Computed values

| Compound | Space group | System | Functional | Result | experimental value |
|---|---|---|---|---|---|
| Sr2CrVO6 | P4/mmm | ordered P4/mmm structure with 33% unlike-atom pairs | GGA-PBE | density of states within about 0.4 eV of the Fermi energy 0.368 states/eV per atom; spin polarization near E_F 33.13 %; highest spin moment of any atom 2.103 μ_B; total energy with respect to the Fm-3m-ordered phase 15.43 meV atom⁻¹ | - |
| monoclinic InGaO3 | - | - | GGA-PBE | V/N 12.9 Å3/atom | InGaO3 (P63/mmc): volume 11.42 Å³/atom (diffraction) |
| orthorhombic ZnGeN2 | - | - | GGA-PBE | V/N 11.7 Å3/atom | volume 11.40 Å³/atom (diffraction) |
| h-BN | - | +1% axial strain in the [11-20] direction | HSE06@PBE | calculated direct band gap 4.829 eV | BN (hexagonal (layered), P63/mmc): smallest direct gap 6.42 eV (film, 300 K, photocurrent excitation spectroscopy) |